Sr3AlO [Pm-3m, no. 221]
functional: r²SCAN
average volume per atom: 28 Å^3/atom

Sc4RhInGa2 [R-3m, no. 166]
functional: GGA-PBEsol
average volume per atom: 19 Å^3/atom

TiCo2 [Pnma, no. 62]
functional: MACE-MPA-0 (machine-learned potential)
average volume per atom: 12 Å^3/atom
observed: TiCo2 (Fd-3m): volume 12.55 Å³/atom (diffraction)

Sr2Ag2ZrS5 [C2/m, no. 12]
functional: optB88-vdW
average volume per atom: 23 Å^3/atom

LaCuAuGe2 [I-4m2]
functional: GGA-PBEsol
average volume per atom: 19 Å^3/atom

GeSb2Se4 [R3m, no. 160]
functional: r2SCAN+rVV10
average volume per atom: 26 Å^3/atom

Ni8Cu [I4/mmm, no. 139]
functional: GGA-PBEsol
average volume per atom: 10 Å^3/atom

HfZr5O6 [P-62m, no. 189]
functional: r²SCAN
average volume per atom: 13 Å^3/atom

CuNb2O6 [P-1]
functional: MACE-MPA-0 (machine-learned potential)
remark: not the ground state
average volume per atom: 13 Å^3/atom
observed: CuNb2O6 (Pbcn): volume 11.26 Å³/atom (diffraction)

MgCd3B8 [P6/mmm, no. 191]
functional: GGA-PBEsol
average volume per atom: 11 Å^3/atom

In2Ir2O7 [Fd-3m]
functional: r²SCAN
average volume per atom: 11 Å^3/atom

Ti4CrPd3 [P4/mmm, no. 123]
functional: r²SCAN
average volume per atom: 15 Å^3/atom

Hf2TiVN4 [R-3m, no. 166]
functional: r²SCAN
average volume per atom: 10 Å^3/atom

LaFeSnN [P4/nmm, no. 129]
functional: GGA-PBEsol
average volume per atom: 18 Å^3/atom

Zr2TiPtS8 [P2/m]
functional: r2SCAN+rVV10
average volume per atom: 21 Å^3/atom

ZrNi6Pt2 [Immm, no. 71]
functional: r²SCAN
average volume per atom: 13 Å^3/atom

CsAlTe2 [I4/mcm]
functional: PET-MAD-S 1.6 (machine-learned potential)
average volume per atom: 38 Å^3/atom

Ta5Al6 [Cmmm]
functional: PET-OMAD-S (machine-learned potential)
average volume per atom: 16 Å^3/atom

Rh5Si3 [Pbam, no. 55]
functional: GGA-PBEsol
average volume per atom: 13 Å^3/atom

PtCu4 [I4/m]
functional: MEAM (force field)
average volume per atom: 13 Å^3/atom

MgAg2Al2 [P-1, no. 2]
functional: SOGGA
average volume per atom: 17 Å^3/atom

NbPtAg4 [P2/m, no. 10]
functional: GGA-PBEsol
average volume per atom: 16 Å^3/atom

VIr3 [Pm-3m, no. 221]
functional: r²SCAN
average volume per atom: 14 Å^3/atom
observed: volume 13.83 Å³/atom (diffraction)

FrRbK2Br4 [P2/m, no. 10]
functional: MS1
average volume per atom: 43 Å^3/atom